Simulation summary

[GGA-PBE] monoclinic Nb1 O5 V1 (Cm, #8): V/N = 14 Å³ per atom
[r²SCAN] Al4TeSeS2, sheet (remark: doubtful): ionization energy = 5.7 eV
[HSE] orthorhombic InS (Pnnm): calculated band gap E_g = 1.6 eV [experiment: band gap = 2.07 eV (β, orthorhombic, indirect)]
[GGA-PBEsol] cubic cadmium oxide (CdO) (Fm-3m, #225), (001) surface plane, film thickness 14.1 Å: surface energy γ = 0.7 J/m² [experiment: CdO (Fm-3m): mean surface energy = 0.5 J/m² (rough surface enthalpy from heat of dissolution of powder, heat of solution calorimetry)]
[GGA-PBE] 2H-WSSe (P63mc), sheet, 2 layers: calculated lowest direct bandgap = 1.207 eV [experiment: WSSe (alloy, P63/mmc): optical gap = 1.77 eV (1 layer, micro-photoluminescence peak)]
[PBE+D4] B1 rubidium hydride, (110) surface plane, film thickness 8.4 Å: CBM depth below vacuum = 0.8 eV
[GGA-PBE] tetragonal Pb3 Se2 Te1 (I4/mmm, #139), (110) surface plane, film thickness 9.3 Å (remark: doubtful: it includes the strain energy of another functional's geometry): surface energy γ = 0.1 J/m²
[GGA-PBE] SrRu2As2 (I4/mmm), (100) surface, 8.3 Å film (remark: doubtful: it includes the strain energy of another functional's geometry): surface energy γ = 1.4 J/m²
[GGA-PBEsol] A15 niobium-germanium (Pm-3n, #223), neutral missing niobium atom, 32 atoms per supercell (remark: doubtful): electronic DOS in a window of about ±0.4 eV centered on the Fermi energy = 0.922 states/eV per atom
[HSE] KSbO2 (C2/c), (001) surface, 9.2 Å film: CBM depth below vacuum = 2.2 eV
[r2SCAN+rVV10] monoclinic Al3 Ga2 Sb5 (C2, #5), (100) surface plane, film thickness 4.9 Å (remark: doubtful: the gap is so narrow that the bands may be crossed or inverted): calculated lowest direct bandgap = 0.061 eV
[r²SCAN] trigonal Mo1 S2 Se6 W3 (P3m1, #156), iodine substitutional on sulfur (next to 3 Mo), sublattice concentration 1/6 (remark: doubtful: it includes the strain energy of another functional's geometry): energy of substitution = 2.0 eV
[WC] hexagonal aluminum diboride (AlB2) (P6/mmm, #191) (remark: doubtful: it includes the strain energy of another functional's geometry): E_form = -0.1 eV atom⁻¹ [experiment: formation enthalpy = -0.2313 eV/atom (298 K)]
[GGA-PBE] monoclinic Al1 Ga1 In3 N2 Sb3 (Cm, #8), (010) surface plane, film thickness 4.0 Å: CBM depth below vacuum = 3.6 eV
[CHGNet 0.3.0 (machine-learned potential)] tetragonal strontium titanate (I4/mcm, #140): V/N = 12 Å³ per atom [experiment: volume = 11.84 Å³/atom (diffraction)]
[PBE+D3(BJ)] rhombohedral Ga1 Sb1 Se2 Te1 (R3m, #160), free-standing 2D crystal, 2-layer-thick film: average nearest-neighbor distance = 2.762 Å, distance between the outermost atomic planes = 16.08 Å, average layer-to-layer distance = 9.465 Å
[r2SCAN+SOC] orthorhombic Si4 Ta1 Ti1 (Amm2, #38), (010) surface plane, film thickness 5.3 Å: electronic DOS in a window of about ±0.2 eV centered on the Fermi energy = 0.585 states/eV per atom
[GGA-PBEsol] MgZnO2 (R3m): V/N = 12 Å³ per atom
[SevenNet-0 (machine-learned potential)] columbite-type tin dioxide: E_form = -1.7 eV atom⁻¹ [experiment: SnO2 (P42/mnm): formation enthalpy = -577.6 kJ/mol (298 K)]
[PET-OMat-S (machine-learned potential)] hexagonal N3 Ta1 V1 W1 (P-6, #174): bulk modulus B = 293 GPa
[GGA-PBEsol] rhombohedral C4 Ge1 Sn5 (R3m, #160): V/N = 18 Å³ per atom
[r2SCAN+D3(BJ)-ATM] β-thorium tetrachloride: calculated lowest direct bandgap = 4.200 eV
[GGA-PBE] BaSi6N8 (Imm2), C substituting for N (site 1 of 3), 12.5% C: net spin magnetisation per cell = 1 μB, maximum spin magnetic moment on a single atom = 0.286 μB
[GGA-PBEsol] tetragonal Cu4 K1 S3 (P4/mmm, #123), neutral missing potassium atom, 32 atoms per supercell: mean radial displacement of the defect's first coordination shell (positive outward) = -0.003 Å, maximum host-atom displacement Δr_max = 0.044 Å
[HSE06@PBE] S1 Se5 Sn3, free-standing 2D crystal (remark: doubtful): CBM depth below vacuum = 5.1 eV
[PW91] rhombohedral Sb2 Se1 Te2 (R3m, #160), free-standing 2D crystal, 1 layer thick: hole effective mass (harmonic mean over directions) = 0.304 m_0
[PBEsol+D3] wurtzite mercury telluride, (10-10) surface plane, film thickness 16.0 Å: CBM depth below vacuum = 4.3 eV [experiment: HgTe (F-43m): electron affinity = 5.5 eV]
[HSE06@PBE] B3 aluminum phosphide: calculated lowest direct bandgap = 4.165 eV [experiment: smallest direct gap = 3.62 eV (zincblende, 300 K, excitonic gap, photoluminescence)]
[GGA-PBEsol] Nb2CS2, sheet: WF = 5.6 eV
[revPBE] cesium bifluoride (CsHF2), thin film exposing the (100) face, around 9 Å in thickness, indices relative to the ordered structure's axes: ionization energy = 7.3 eV
[r²SCAN] rhombohedral In5 P3 Sb2 (R3m, #160): lattice constant a = 4.356 Å, c lattice constant = 53.59 Å, calculated density = 5.150 g/cm³, average nearest-neighbor distance = 2.626 Å, shortest interatomic distance = 2.552 Å
[GGA-PBE] hexagonal Ge1 Pd6 Si2 (P-6, #174) (remark: doubtful: it includes the strain energy of another functional's geometry): E_form = -0.6 eV atom⁻¹